Simulation summary

Q: What does PET-OMat-S (machine-learned potential) give for ordered Ru$_2$Sb$_{0.5}$P$_{0.5}$ (P4mm, no. 99)?
A: The bulk modulus B is 191 GPa.

Task: estimate the PET-OMat-S (machine-learned potential) result for CoMnTe$_2$ (P$\bar{3}$m1, no. 164).
Answer: bulk modulus B 51 GPa

Q: What does PET-OMat-S (machine-learned potential) give for ordered AlP$_{0.25}$As$_{0.75}$ (Pmm2, no. 25)?
A: The bulk modulus B is 71 GPa.

Task: estimate the PET-OMat-S (machine-learned potential) result for CoFeNi$_2$ (Pmm2, no. 25).
Answer: bulk modulus B 65 GPa

Task: estimate the PBE result for AlScO$_3$ (R3c, no. 161).
Answer: bulk modulus B 178 GPa
When AlScO3 (Pnma) is measured, the bulk modulus is 218 GPa (isothermal equation of state from diffraction to 5.2 GPa).

Task: estimate the PET-MAD-S 1.6 (machine-learned potential) result for WHfSi$_4$ (C2/m, no. 12).
Answer: bulk modulus B 149 GPa

Q: What does PET-MAD-S 1.6+D3(BJ) (machine-learned potential) give for CsRbMg2I6 (P-6m2)?
A: The bulk modulus B is 17 GPa.

Task: estimate the PBE result for Sn (Immm, no. 71) (at 1 gigapascals).
Answer: bulk modulus B 52 GPa
As measured, Sn (I41/amd) at ambient pressure has a bulk modulus of 53 GPa.

Q: What does revPBE give for modified-fluorite RuO$_2$?
A: The bulk modulus B is 270 GPa.
Experiment gives RuO2 (Pa-3) a bulk modulus of 399 GPa (cubic Pa-3).

Q: What does PBEsol give for TiPtSi2 (Pmmm)?
A: The bulk modulus B is 177 GPa.

Task: estimate the PBE result for K4ZnSbAs (R3m).
Answer: bulk modulus B 14 GPa

Task: estimate the PET-OMat-S (machine-learned potential) result for In5Al2P4As3 (R3m).
Answer: bulk modulus B 58 GPa